Calculated properties

* GaPV<sub>2</sub>O<sub>8</sub> (No. 12), on the lattice of AlGaV2O8: HSE06 computed VBM–CBM gap 2.1 eV
* Nb<sub>2</sub>Co (No. 140), +1.5% biaxial strain in the (110) plane: HSE06 lowest zone-center optical phonon frequency (negative if imaginary) 131.7 1/cm
* LuSiS (No. 129): PBEsol V/N 18 Å^3/atom
* ScCu2Al3 (P6/mmm): LDA lowest zone-center optical phonon frequency (negative if imaginary) 46.04 1/cm
* Y<sub>2</sub>CoRu<sub>3</sub>P<sub>4</sub> (No. 21), -1% biaxial strain in the (001) plane: r2SCAN lowest zone-center optical phonon frequency (negative if imaginary) 113.6 1/cm
* Sc<sub>4</sub>RhPd<sub>3</sub> (No. 123): vdW-DF3-opt1 V/N 17 Å^3/atom
* ZrNiCuSi<sub>2</sub> (No. 119): LDA V/N 13 Å^3/atom
* Pb<sub>2</sub>SnSeTe<sub>2</sub> (No. 44): PBEsol V/N 31 Å^3/atom
* Pb2Cd2S3Se (R-3m), +2.4% shear strain between [1-100] and [0001]: r2SCAN lowest zone-center optical phonon frequency (negative if imaginary) 43.13 1/cm
* InNbO<sub>4</sub> (No. 30), -2.4% biaxial strain in the (001) plane: HSE06+BSE ground-state direct-exciton binding energy 0.682 eV, lowest bright exciton energy 4.580 eV, refractive index at 589 nm including excitonic effects 2.305
* K2GaAlO4 (P2/m): HSE06 mean Al-site bond distance (CN = 6) 1.973 Å
* AgAuCl<sub>4</sub> (No. 15), +2% biaxial strain in the (001) plane: r2SCAN+D3(BJ) V/N 25 Å^3/atom; vs measured: unstrained AgAuCl4 (C2/c): volume 24.88 Å³/atom (diffraction)
* FeS (P63/mmc): AM05+SOC computed VBM–CBM gap 0.0 eV; vs measured: FeS (phase not stated): band gap 0.1 eV
* BaSnV<sub>2</sub>O<sub>8</sub> (No. 164): r2SCAN+rVV10 formation energy per atom -2.6 eV per atom
* NbW<sub>3</sub>CN<sub>3</sub> (No. 25): PET-OMat-S (machine-learned potential) V/N 11 Å^3/atom
* Sr<sub>3</sub>Ag<sub>2</sub>Zn<sub>2</sub>P<sub>4</sub> (No. 164): HSE06 formation energy per atom -0.8 eV per atom
* Pd<sub>4</sub>Au<sub>4</sub>Ge (No. 139): GAM lowest zone-center optical phonon frequency (negative if imaginary) 80.89 1/cm
* Ir<sub>2</sub>PtCuAl<sub>4</sub> (No. 21): PBEsol formation energy per atom -0.8 eV per atom
* Sn<sub>3</sub>Ge<sub>3</sub>Se<sub>2</sub>S<sub>2</sub>Te<sub>2</sub> (No. 8): r2SCAN compression modulus 30 GPa
* ordered ScP<sub>0.25</sub>Sb<sub>0.75</sub> (No. 65): HSE06 computed VBM–CBM gap 0.0 eV
* CdI2-type HfS<sub>2</sub>, +1.5% biaxial strain in the (0001) plane, other dimensions held: B3PW91 computed direct gap E<sub>g</sub>,dir 3.157 eV
* NiAuCu<sub>2</sub>Sn<sub>8</sub> (No. 139): N12 computed VBM–CBM gap 0.0 eV
* Al<sub>2</sub>Se<sub>3</sub> (No. 9), -2% biaxial strain in the (001) plane: PET-MAD-S 1.6 (machine-learned potential) strain-induced change in total energy 5.071 meV per atom, mean in-plane stress (negative in compression) -1.690 GPa
* Au<sub>2</sub>SiSe<sub>3</sub> (No. 44): r2SCAN V/N 24 Å^3/atom
* Al<sub>4</sub>SnSiSe<sub>2</sub> (No. 82): HSE06 computed VBM–CBM gap 1.5 eV
* Rb<sub>2</sub>AuH<sub>5</sub> (No. 107): HISS+SOC computed VBM–CBM gap 2.9 eV
* CuAg<sub>3</sub>Zn<sub>4</sub> (No. 123): r2SCAN (remark: doubtful) unit cell dimension c 13.27 Å
* InAl<sub>3</sub>P<sub>2</sub>As<sub>2</sub> (No. 8): PBEsol density ρ 3.715 g cm⁻³, mean NN distance 2.407 Å, cell length a 13.28 Å, unit-cell edge length b 4.010 Å, unit cell dimension c 6.947 Å, conventional unit-cell parameter β 100.0 deg
* SC16 AlAs: r2SCAN lowest zone-center optical phonon frequency (negative if imaginary) 93.05 1/cm
* ordered SnSe<sub>0.75</sub>Te<sub>0.25</sub> (No. 166): PET-OMat-S (machine-learned potential) (remark: without LO-TO splitting) highest optical phonon frequency at Γ 153 1/cm
* MgInAlO<sub>4</sub> (No. 160): PBEsol average electron effective mass 0.30 m0
* Na4BaAs2 (R-3m): vdW-DF-cx (remark: without LO-TO splitting) highest optical phonon frequency at Γ 230 1/cm